{"formula": "ordered Hf₀.₅Zr₀.₅Se₁.₂₅Te₀.₇₅", "sg": "Pm", "xc": "HSE06+D3(BJ)", "calculated band gap [eV]": 0.00}
{"formula": "SnSi3", "sg": "R3m", "case": "+1.6% biaxial strain in the (0001) plane, other dimensions held", "xc": "GW (G0W0 from HSE06)", "calculated band gap [eV]": 0.91}
{"formula": "titanium germanide Ti₂Ge", "sg": "I4/mcm", "xc": "DFT (r2SCAN)", "calculated band gap [eV]": 0.00}
{"formula": "In5Ga2P5As2", "sg": "R3m", "case": "at 2 GPa", "xc": "GW (G0W0 from PBE)", "calculated band gap [eV]": 0.97}
{"formula": "GaAl3As3Sb", "sg": "Amm2", "xc": "DFT (PBEsol)", "remark": "doubtful: the gap is so narrow that the bands may be crossed or inverted", "calculated band gap [eV]": 0.11}
{"formula": "sodium silver zirconium selenide NaAg₃ZrSe₄", "sg": "P-43m", "xc": "r2SCAN0", "calculated band gap [eV]": 3.05}
{"formula": "barium indium oxide BaIn₂O₄", "sg": "P6₃22", "experiment": "BaIn2O4 (monoclinic, P21/c): band gap = 2.8 eV (powder, diffuse reflectance)", "xc": "DFT (r2SCAN)", "calculated band gap [eV]": 1.84}
{"formula": "Ba-Mg-Cu compound BaMgCu", "sg": "P4/nmm", "xc": "r2SCAN+rVV10", "calculated band gap [eV]": 0.00}
{"formula": "ordered Cd₀.₈Hg₀.₂Se₀.₂Te₀.₈", "sg": "I-4", "case": "+2.4% [110] uniaxial strain", "xc": "hybrid DFT (HSE06)", "calculated band gap [eV]": 1.09}
{"formula": "HRhS2", "sg": "Pmn21", "xc": "HSE12", "calculated band gap [eV]": 1.78}
{"formula": "GaAlPSb", "sg": "P-4m2", "case": "at 1.5 GPa", "xc": "MN15", "calculated band gap [eV]": 2.24}
{"formula": "Na3Ca3AsSb2", "sg": "P-62m", "xc": "MS1", "calculated band gap [eV]": 1.54}